DFT results

## InGaTe2 [I4/mcm]
GGA-PBEsol results
average volume per atom: 28 Å³ per atom

## MgLaLuSe4 [I4mm]
GGA-PBEsol results
average volume per atom: 25 Å³ per atom

## BaClI [F-43m]
PET-MAD-S 1.6 (machine-learned potential) results
average volume per atom: 41 Å³ per atom

## AlIn4Sb5 [Imm2], pressure: 0.5 GPa
GGA-PBEsol results
average volume per atom: 33 Å³ per atom

## CdZnSSe [P3m1]
RPBE results
average volume per atom: 26 Å³ per atom

## Pt2Co3Mn3 [P4mm]
MACE-MPA-0 (machine-learned potential) results
remark: not the ground state
average volume per atom: 13 Å³ per atom

## Ga5AsSb4 [Imm2], +0.75% uniaxial deformation along [100]
GGA-PBE results
average volume per atom: 29 Å³ per atom

## Sn3Ge8C [Pm]
DFT-LDA results
average volume per atom: 23 Å³ per atom

## SnHg4GeSe8 [C2], +1.2% uniaxial deformation along [010]
r²SCAN results
average volume per atom: 28 Å³ per atom

## Pd2Ni2SiGe3 [Pm], +2.4% biaxial strain in the (001) plane
GGA-PBE results
average volume per atom: 15 Å³ per atom

## ZrS2 [P-3m1]
PET-OMat-S+D3(BJ) (machine-learned potential) results
average volume per atom: 22 Å³ per atom

## B2 ScRh [Pm-3m]
SCAN results
average volume per atom: 16 Å³ per atom
experiment: volume = 16.45 Å³/atom (diffraction)